Simulation summary

compound; space group; case; experiment; method; result
BaNiRhSn2; I-4m2; -; -; r2SCAN meta-GGA; volume 24 Å³ per atom
NpCs2Br6; Fm-3m; -; -; r²SCAN+rVV10; "bulk over shear modulus 1.98; longitudinal sound speed 2.25 km/s; transverse sound speed 1.24 km/s; mean sound speed 1.38 km/s; Debye temperature 124 K; minimum lattice thermal conductivity 0.24 W/(m K)"
SnAlPd4Y2; P-3m1; -; -; r2SCAN meta-GGA; resistivity times mean free path along worst axis 20.4 ×10⁻¹⁶ Ω m²
AgLi2Sb; F-43m; -; volume 17.83 Å³/atom (diffraction); r2SCAN meta-GGA; volume 18 Å³ per atom
Cu2RuLa8; C2/m; -; -; r2SCAN meta-GGA; "mean Bader charge (La) 0.66 e; mean Bader charge (Ru) -2.03 e; mean Bader charge (Cu) -1.61 e"
GeSF2; Pnna; -; -; r²SCAN+rVV10; bulk modulus 12 GPa
Mn7EuO12; Im-3; europium-151 Mössbauer spectra; -; r2SCAN meta-GGA; isomer shift against EuF3 (Eu) -6.7 mm/s
PtIrRh; P4/nmm; -; -; HSE06 hybrid DFT; calculated band gap 0.0 eV